DFT results

* RuPd4AlI2 (I4/mmm), neutral Ru vacancy, 32-atom cell, from the pure elements: PBE+D3(BJ) formation enthalpy 0.69 eV
* YNbO4 (P2/c), (001) surface, 10.5 Å film: HSE06@PBE EA 2.83 eV
* ordered TaAs0.75P0.25 (C2): PET-OMAD-S (machine-learned potential) V/N 16.7 A^3/atom
* Hg2ZnTe3 (C2), Hg-site Cd (CdHg), substitution level 1/8: PET-OMat-S+D3(BJ) (machine-learned potential) substitutional energy -0.37 eV
* NbWS4 (Cm), sheet, 1 layer: PBE+D3(BJ) cleavage energy Ecl 0.59 J/m^2
* KIn2Ga2 (I4/mmm): DFT (PBE) (remark: doubtful: it includes the strain energy of another functional's geometry) E_f -0.13 eV/atom
* GeGa2Te4 (R3m): rev-vdW-DF2 lattice parameter a 4.074 angstrom, c-axis lattice parameter 39.59 angstrom, volumetric mass density 6.324 g/cm^3, mean nearest-neighbour distance 2.801 angstrom, average interlayer spacing 13.20 angstrom
* SnGeSi4O12 (C2): rigid-ion Morse (force field) polycrystalline transverse sound velocity 2.703 km/s, Debye temperature from elastic wave velocities 365.8 K
* zinc-blende CdO, (1 1 0) slab, 7.3 Å slab: PBE+D3 ionisation energy 5.59 eV
* B20 MnSi, (0 0 1) slab, 8.9 Å slab: WC E_vac − EF 4.18 eV
* CuAlCr4S8 (I-4m2), neutral Cu on the S site (CuS) (next to 1 Al and 3 Cr), 28-site supercell, all Δμ = 0 relative to the elemental phases: DFT (PBEsol) (remark: doubtful: it includes the strain energy of another functional's geometry) formation enthalpy 3.86 eV
* GaAlO3 (R32), Al-site Pb (PbAl), substitution level 1/8: DFT (PBE) net spin magnetization integrated over the cell 0.926 μ_B, maximum site-projected spin moment 0.238 μ_B
* CrSiTe3 (R-3), Al substituting for Si, 1 in 6: PBE+rVV10L+U (remark: doubtful: the moment doesn't fit the electron count, so bands are partly filled on this k-mesh) net spin magnetization integrated over the cell 18.06 μ_B, maximum site-projected spin moment 3.601 μ_B
* CoPt2Cu (Pmmm), (1 1 0) slab, 8.6 Å slab: revPBE E_vac − EF 4.99 eV
* K4BePAs (R3m), (11-20) slab, 5.7 Å slab: DFT (PBE) mean nearest-neighbour distance 2.629 angstrom, film thickness measured between the outermost atomic centers 3.614 angstrom, minimum interatomic distance 1.983 angstrom
* ordered PbSn0.5Ge0.5S2 (Pm): optB88-vdW (remark: doubtful: it includes the strain energy of another functional's geometry) E_f -0.62 eV/atom
* MoSi3C4 (P3m1), (11-20) slab, 6.2 Å slab: rev-vdW-DF2 EA 4.95 eV
* In2AgAu5O4 (Pm): r2SCAN meta-GGA N(E) within ~0.4 eV of EF 0.166 states/eV per atom
* RuO2 (P42/mnm): MACE-MPA-0 (machine-learned potential) V/N 11.0 A^3/atom [lab value: volume 10.45 Å³/atom (diffraction)]
* IrCoGeSi (P21), (1 0 0) slab, 4.7 Å slab: revPBE E_vac − EF 4.57 eV
* VS2 (P63/mmc): PBE+D3(BJ) E_f -0.99 eV/atom
* CoSBr (Pmmn): rVV10 E_f -0.59 eV/atom
* BiCrS2Br2 (Pmm2), sheet, thickness of 2 layers: rev-vdW-DF2 spin polarization around the Fermi energy 99.98 %, maximum site-projected spin moment 2.981 μ_B
* In2AlP3 (Cc), (0 1 0) slab, 10.5 Å slab: r2SCAN+D3(BJ) (remark: doubtful: it includes the strain energy of another functional's geometry) surface formation energy 0.86 J/m^2
* IrRhZnGe (F-43m): PET-OMat-S (machine-learned potential) (remark: without LO-TO splitting) highest optical phonon frequency at Γ 201 cm⁻¹
* scheelite-type SrMoO4 (I41/a): DFT (PBE) V/N 15.2 A^3/atom [lab value: volume 14.55 Å³/atom (diffraction)]
* La2MnFeSi2 (P-4m2): DFT (PBEsol) N(E) within ~0.4 eV of EF 0.924 states/eV per atom, spin polarization around the Fermi energy -38.20 %, maximum site-projected spin moment 2.423 μ_B
* ordered LaAl0.25Ga0.75O3 (R-3): PBE+D3(BJ) (remark: doubtful: it includes the strain energy of another functional's geometry) E_f -2.94 eV/atom
* LaAl2Ge2 (P-3m1), La-site Lu (LuLa), substitution level 1/6: DFT (PBE) N(E) within ~0.4 eV of EF 0.356 states/eV per atom
* TiTaCo6 (P4/mmm): DFT (PBE) N(E) within ~0.4 eV of EF 1.092 states/eV per atom
* ZrSnN2Cl2, sheet: DFT (PBEsol) ionisation energy 7.03 eV
* zinc-blende AlP, (1 1 0) slab, 5.8 Å slab: r2SCAN meta-GGA EA 5.16 eV